TiFe6Si6 (titanium iron silicide) [#191] by PET-OMat-S (machine-learned potential) → volume 12 Å³/atom
t-zirconia by PET-OMAD-S+D3(BJ) (machine-learned potential) → volume 11 Å³/atom [expt.: volume = 11.13 Å³/atom (diffraction)]
ordered Ga1.5Al0.5O3 [#8] by PET-OMat-S+D3(BJ) (machine-learned potential) → volume 10 Å³/atom
ordered Ge0.75Si0.25 [#115] by PET-OMAD-S (machine-learned potential) → volume 22 Å³/atom
Mg2SnSe2Te [#156], at 1.5 GPa by PET-MAD-S 1.6 (machine-learned potential) → volume 24 Å³/atom
CaCu5-type LaCo5 [#191] by PET-OMat-S (machine-learned potential) → volume 14 Å³/atom [expt.: volume = 14.96 Å³/atom (diffraction)]
B2NSb [P3m1] by r²SCAN → volume 12 Å³/atom
AgAs2 (silver arsenide) [#140] by MACE-MPA-0 (machine-learned potential) → volume 20 Å³/atom
WMoS4 [P-6m2], +1.5% uniaxial strain along [0001] by GFN1-xTB (tight binding) (remark: doubtful: it relaxed to a cell whose proportions differ from the given one's by over 8%) → volume 18 Å³/atom
Hf4TiN5 [I4/mmm], +1% biaxial strain in the (001) plane by LDA → volume 11 Å³/atom
cubic HfO2 [Fm-3m] by vdW-DF-cx+U → volume 11 Å³/atom [expt.: volume = 11.15 Å³/atom (diffraction)]
cubic Laves phase HfCo2, +1% uniaxial deformation along [001] by PBE → volume 14 Å³/atom [expt.: unstrained HfCo2 (Fd-3m): volume = 13.68 Å³/atom (diffraction)]
PtCuAsS2 [#36] by r²SCAN → volume 18 Å³/atom [expt.: volume = 17.45 Å³/atom (diffraction)]
LaCrGe3 [P63/mmc], -1.5% biaxial strain in the (10-10) plane by PET-OMat-S (machine-learned potential) → volume 19 Å³/atom [expt.: unstrained LaCrGe3 (P63/mmc): volume = 19.20 Å³/atom (295 K, diffraction)]
RhCo [R-3m] by CHGNet 0.3.0 (machine-learned potential) → volume 13 Å³/atom
MgFeTi4O8 [F-43m] by PBEsol → volume 11 Å³/atom
ordered Si0.5Sn0.5 [#8], -2% uniaxial deformation along [010] by GFN1-xTB (tight binding) → volume 27 Å³/atom
Ge2SiN4 [#11] by PBEsol → volume 12 Å³/atom
CoCuAl [I4mm] by RPBE → volume 12 Å³/atom
FePd2Pt intermetallic [#69], opposite spins on successive (010) layers by PBE → volume 15 Å³/atom
RuNiCu2 intermetallic [#25] by MACE-MPA-0 (machine-learned potential) → volume 12 Å³/atom
rutile manganese(II) fluoride [#136] by PBEsol → volume 13 Å³/atom [expt.: volume = 13.10 Å³/atom (diffraction)]
GeSi2O6 [C2] by MACE-MPA-0 (machine-learned potential) → volume 14 Å³/atom
HfW3S4O4 [Cmmm] by LDA → volume 14 Å³/atom
Cd2HgSe3 (cadmium mercury selenide) [#119] by Stillinger-Weber (force field) → volume 28 Å³/atom
wurtzite lanthanum nitride by PBEsol → volume 21 Å³/atom [expt.: LaN (Fm-3m): volume = 18.50 Å³/atom (diffraction)]
NaZn2 [P6/mmm] by r²SCAN → volume 18 Å³/atom
MgSiO3 [Cm], at 10 GPa by MACE-MPA-0 (machine-learned potential) → volume 9 Å³/atom [expt.: MgSiO3 (Pbca) at ambient pressure: volume = 10.42 Å³/atom (diffraction)]
ordered Hf0.375Zr0.625Si [#6] by WC → volume 17 Å³/atom
Li4Mn3CoO8 (lithium manganese cobalt oxide) [#3] by PBE+U → volume 9 Å³/atom
SiO2 [Fd-3m], -2% biaxial strain in the (110) plane by BKS (force field) → volume 17 Å³/atom [expt.: unstrained SiO2 (Fd-3m): volume = 15.04 Å³/atom (diffraction)]
antifluorite Mg2Sn [Fm-3m] by PBE → volume 27 Å³/atom [expt.: volume = 25.80 Å³/atom (diffraction)]